DFT results

[HSE06] triclinic W4Ta3La7O30 [P-1]: volume per atom = 13 Å³/atom
[r2SCAN+U] Ba4Y2Fe2O11 [Pmc21]: volume per atom = 16 Å³/atom; vs observed: volume 15.66 Å³/atom (diffraction)
[r2SCANh] tetragonal Cu3AsS4 [I-42m]: volume per atom = 18 Å³/atom; vs observed: Cu3AsS4 (Pmn21): volume 18.27 Å³/atom (diffraction)
[r2SCAN] monoclinic K2GeTe4 [P21/c]: volume per atom = 38 Å³/atom; vs observed: volume 37.42 Å³/atom (diffraction)
[r2SCANh] tetragonal ordered Cd0.5Zn0.5GeP2 [I-4]: volume per atom = 21 Å³/atom
[r2SCAN+rVV10] monoclinic ScEr3S6 [P21/m]: volume per atom = 21 Å³/atom
[r2SCAN+rVV10] tetragonal Sn2CdBeP4 [I-4]: volume per atom = 22 Å³/atom
[r2SCAN] orthorhombic AlZn2Sr2 [Immm]: volume per atom = 26 Å³/atom